Simulation summary

crystal, space group, system, functional, remark, result, expt.
tetragonal KAlSiO4, I-4, -, PET-MAD-S 1.6 (machine-learned potential), -, average volume per atom 15.3 Å3/atom, KAlSiO4 (P63): volume 14.32 Å³/atom (diffraction)
NbRuRhGa, F-43m, -, DFT (r2SCAN), -, average volume per atom 14.8 Å3/atom, -
PtCoO2 delafossite, -, -1.5% biaxial strain in the (10-10) plane, DFT (r2SCAN), -, elastic strain energy 8.742 meV per atom; average of the two in-plane principal stresses (tension taken as positive) -9.365 GPa, -
trigonal RbAgZrF6, P312, -, PET-MAD-S 1.6 (machine-learned potential), -, formation energy per atom -3.21 eV/atom, -
monoclinic Hf2ZrS4Se2, Cm, -, DFT (LDA), -, energy relative to the composition-weighted average of Hf3S4Se2 and Zr3S4Se2 in their P31m forms 0.300 meV per atom, -
tetragonal Hg2SnGeP4, I-4, -, PET-OMat-S (machine-learned potential), -, arithmetic mean of the Voigt and Reuss shear moduli 29.82 GPa; Young's modulus E in the Hill approximation 76.50 GPa; C11 85.95 GPa; C12 44.93 GPa; C13 46.16 GPa; C33 81.15 GPa, -
rhombohedral Ba6MgZnO8, R32, -, DFT-PBEsol, doubtful, harmonic average of the effective mass of holes over crystal directions 1.046 m_e, -
hexagonal ZrPtGe, P63mc, -, hybrid DFT (HSE06), doubtful: it includes the strain energy of another functional's geometry, formation energy per atom -1.14 eV/atom, -
cubic Ti3W5, Im-3m, -, DFT-PBEsol, -, min. optical phonon freq. at Γ (imag. as negative) 115.8 cm⁻¹; λ 0.807; electron mean free path (EMFP) at 300 K 3.540 nm, -
BaYAuTe3, Cmcm, -, hybrid DFT (HSE06), -, density 6.965 g/cm^3; average distance from each atom to its closest neighbor 2.948 Å; a 4.471 Å; b 15.06 Å; c lattice constant 11.42 Å; mean distance d_avg of the 6 nearest atoms from the Y site 3.107 Å, -
rhombohedral Na2LiInCl6, R3, -, r²SCAN+D3(BJ)-ATM, -, direction-averaged optical dielectric constant 2.620; long-wavelength index of refraction (isotropic average) 1.619; birefringence Δn (ne − no) -0.062, -
hexagonal FeNi5, P-6m2, -, DFT-PBEsol, -, transverse acoustic velocity vT in polycrystalline form 3.158 km/s; Debye temperature from elastic constants 480.4 K, -
orthorhombic V3CuAg, Cmcm, -, hybrid DFT (HSE06), -, mean density of states in a window of roughly ±0.4 eV centred on EF 0.574 states/eV per atom; max. Γ phonon freq. (computed cell) 311.4 cm⁻¹; energy relative to the composition-weighted average of V3Ag2 and V3Cu2 in their I4/mmm forms 50.81 meV per atom, -
rhombohedral Ba2NF, R-3m, at 6 GPa, DFT-PBEsol, doubtful, direction-averaged optical dielectric constant 5.726; long-wavelength index of refraction (isotropic average) 2.393, -
triclinic ZnTiO3, P-1, +1% biaxial strain in the (001) plane, SevenNet-0 (machine-learned potential), -, average volume per atom 14.9 Å3/atom, -
monoclinic YNbO4, C2/m, -, DFT (r2SCAN), without LO-TO splitting, highest-frequency Γ mode without LO–TO splitting 847 cm⁻¹, "YNbO4 (M fergusonite (monoclinic), C2/c): highest zone-centre phonon 832 cm⁻¹ (Raman-active modes only, Raman spectroscopy)"
monoclinic Sr2LaNbO6, C2/m, -, hybrid DFT (HSE06), -, bulk modulus 133 GPa, -
Co2NiCu3Sn6, R-3, -, DFT-PBEsol, -, average volume per atom 17.3 Å3/atom, -
γ-Ba4Ta2O9, P63/m, -, DFT (r2SCAN), -, theoretical band gap Eg 4.59 eV, -
hexagonal YTaN2, P63/mmc, -, MACE-MPA-0 (machine-learned potential), -, average volume per atom 12.0 Å3/atom, -
rhombohedral LaPtCuGa, R3m, -, SG4, -, average volume per atom 19.8 Å3/atom, -
monoclinic Cu3AgBr4Cl4, C2/m, -, DFT (LDA), -, total magnetic moment per atom 0.00 μ_B/atom, -
orthorhombic CuMg3Zn2, Amm2, -, hybrid DFT (HSE06), -, bulk modulus 45 GPa, -
tetragonal Zr4TiGa, P4/mmm, -, hybrid DFT (HSE06), -, mean density of states in a window of roughly ±0.2 eV centred on EF 0.857 states/eV per atom; arithmetic mean of the Voigt and Reuss shear moduli 45.36 GPa; Young's modulus E in the Hill approximation 118.7 GPa; C11 168.6 GPa; C12 50.36 GPa; C13 87.83 GPa, -
trigonal In4P3As, P3m1, +2.4% uniaxial strain along [0001], hybrid DFT (HSE06), without LO-TO splitting, highest-frequency Γ mode without LO–TO splitting 327 cm⁻¹, -
tetragonal Mg6AlGa, P4/mmm, -, PET-OMat-S (machine-learned potential), -, formation energy per atom -0.02 eV/atom, -
CrGa2, P6/mmm, -, DFT-PBEsol, -, average volume per atom 14.5 Å3/atom, -
trigonal Co2PbGe2, P-3m1, -, HISS, without LO-TO splitting, highest-frequency Γ mode without LO–TO splitting 349 cm⁻¹, -
tetragonal HfZrZnAg, P4mm, -, DFT (r2SCAN), -, density 9.635 g/cm^3; average distance from each atom to its closest neighbor 2.838 Å; a 3.352 Å; c lattice constant 6.792 Å; mean distance d_avg of the 14 nearest atoms from the Zn site 3.051 Å, -
orthorhombic RbKScF5, Pmmm, -, DFT (r2SCAN), -, average volume per atom 19.4 Å3/atom, -
trigonal MgCd3SeTe3, P3m1, -, DFT (r2SCAN), -, conduction-band effective mass 0.14 m_e, -
monoclinic HgMoO4, C2/c, "+2.4% biaxial strain in the (100) plane, other dimensions held", MACE-MPA-0 (machine-learned potential), -, elastic strain energy 5.163 meV per atom; average of the two in-plane principal stresses (tension taken as positive) 2.144 GPa, -